Co₄AlSiO₈ (F4̄3m, #216), uniaxially strained by +1.2% along [111]; PET-OMat-S (machine-learned potential); ΔE vs. the undeformed cell 0.930 meV/atom; uniaxial stress (tension positive) 2.494 GPa
Sc₂InN₃ (P3̄m1, #164), (101̄0) biaxial strain, ε = +1%; PBEsol; average volume per atom 11.8 Å³ per atom
3C-aluminum nitride; TPSS; bulk modulus 201 GPa [observed: AlN (wurtzite, P63mc): bulk modulus 220 GPa]
CrFe₂CoNi₈ (P4/mmm, #123); MACE-MPA-0 (machine-learned potential) (remark: without LO-TO splitting); highest phonon wavenumber at q = 0 (without LO–TO splitting) 262 cm-1
Sn₃GeSi₂ (P3m1, #156), (101̄0) biaxial strain, ε = +0.5%; PBE; average volume per atom 28.7 Å³ per atom
NaAgCl₂ (P4/mmm, #123); PBEsol; frequency of the lowest Γ-point optical mode (negative values denote imaginary frequencies) 49.21 cm-1
LaLuO3 (R-3c); PBEsol; average volume per atom 14.3 Å³ per atom
ordered Si₀.₅Ge₀.₅ (Cm, #8), (010) biaxial strain, ε = -3%; PET-MAD-S 1.6 (machine-learned potential); average volume per atom 20.5 Å³ per atom
InGa6P2Sb5 (R3m), on the lattice of InGa6As2Sb5; PBEsol; calculated band gap Eg 0.00 eV
ordered W₀.₅Mo₀.₅Se₃ (P4/mmm, #123), 4 GPa; PBEsol; average volume per atom 27.9 Å³ per atom
antimony telluride (Sb₂Te₃) (R3̄m, #166); PBE+D3(BJ); a-axis lattice constant 4.273 angstrom; c 29.81 angstrom; density 6.618 g/cm3; average nearest-neighbor distance ⟨dNN⟩ 3.035 angstrom [observed: a = 4.25 Å, density 6.5 g/cm³ (300 K)]
RuCo4Cu (C2/m); MACE-MPA-0 (machine-learned potential); average volume per atom 11.7 Å³ per atom
tungsten disulfide (WS₂), atomically thin sheet, -0.5% in-plane biaxial strain; GFN1-xTB (tight binding); harmonic mean of the directional hole effective masses 0.673 mₑ; ΔE vs. the undeformed cell 0.657 meV/atom; mean in-plane stress (σxx + σyy)/2 (negative in compression) -0.714 N/m
ZnZrSb₂ (R3m, #160); PET-OMAD-S (machine-learned potential); shear modulus (VRH average) 2.51 GPa; polycrystalline Young's modulus (Hill) 7.39 GPa; elastic stiffness constant C11 47.94 GPa; elastic stiffness constant C12 44.48 GPa; elastic stiffness constant C13 36.75 GPa; elastic stiffness constant C33 73.32 GPa
In₂AlPSb₂ (P3m1, #156); PBEsol+D3(BJ); average volume per atom 28.4 Å³ per atom
2H-AuAlO₂; SevenNet-l3i5 (machine-learned potential); frequency of the lowest Γ-point optical mode (negative values denote imaginary frequencies) 53.79 cm-1
WCrO₆ (P4cc, #103), 2.5 GPa; PBE; average volume per atom 12.6 Å³ per atom
In₃PAsSb (Imm2, #44), +1.5% biaxial strain in (001), no Poisson relaxation; PBE; average nearest-neighbor distance ⟨dNN⟩ 2.702 angstrom; minimum distance from As to its nearest neighbors 2.709 angstrom; largest As–ligand distance in the first coordination shell 2.712 angstrom
Cs₂TeBrF₆ (Fm3̄m, #225); optB88-vdW; average volume per atom 24.6 Å³ per atom
MgCdZnO₃ (P3m1, #156), (112̄0) biaxial strain, ε = -2%; PBEsol (remark: doubtful); direction-averaged optical dielectric constant 4.989; mean long-wavelength refractive index 2.234
Sr2HfSnO6 (I4/m), -2% uniaxial strain along [110]; PBE; average volume per atom 13.7 Å³ per atom
titanium dicarbide (TiC₂) (P6/mmm, #191); SCAN; N(E) within ~0.2 eV of EF 0.256 states/eV per atom; ⟨vF⟩ 5.645 10⁵ m/s
Ca₂HfNbO₆ (P4/mmm, #123); PBEsol; formation energy from the elements -3.08 eV atom⁻¹
ordered Cd₀.₅Hg₀.₅S (P4̄m2, #115), with the lattice vectors of CdHgSe₂; Stillinger-Weber (force field) (remark: without LO-TO splitting); highest phonon wavenumber at q = 0 (without LO–TO splitting) 332 cm-1
Mn₆Ag₃O₁₃ (C2/m, #12); PBE+U; maximum local spin moment 3.830 Bohr magnetons
Rb3NbSe4 (I-42m); PW91; calculated minimum direct band gap 2.057 eV
ordered In₀.₇₅Al₀.₂₅P₀.₅As₀.₅ (Cm, #8), (001) biaxial strain, ε = +1%; HSE06@PBE; calculated band gap Eg 1.23 eV
TaTi₄C₅ (R3̄m, #166), uniaxially strained by +1.5% along [0001]; PET-MAD-S 1.6 (machine-learned potential); ΔE vs. the undeformed cell 2.702 meV/atom; uniaxial stress (tension positive) 5.699 GPa
GeSi3O8 (C2), +1.6% biaxial strain in the (001) plane, other dimensions held; HSE06; calculated minimum direct band gap 6.896 eV
ZnHfO₃ (R3c, #161); SevenNet-0 (machine-learned potential); frequency of the lowest Γ-point optical mode (negative values denote imaginary frequencies) 77.59 cm-1
YGa₃ (Pm3̄m, #221), with the lattice vectors of YAl₃; PET-OMat-S (machine-learned potential); shear modulus (VRH average) 34.73 GPa; polycrystalline Young's modulus (Hill) 88.40 GPa; elastic stiffness constant C11 113.3 GPa; elastic stiffness constant C12 40.48 GPa; elastic stiffness constant C44 33.65 GPa; Poisson's ratio (Hill) 0.273
rhodium(III) sulfide (Rh₂S₃) (R3̄c, #167), 1.5 GPa; PW91; calculated band gap Eg 0.43 eV [observed: Rh2S3 (Pbcn) at ambient pressure: band gap 0.8 eV (300 K, thermal activation)]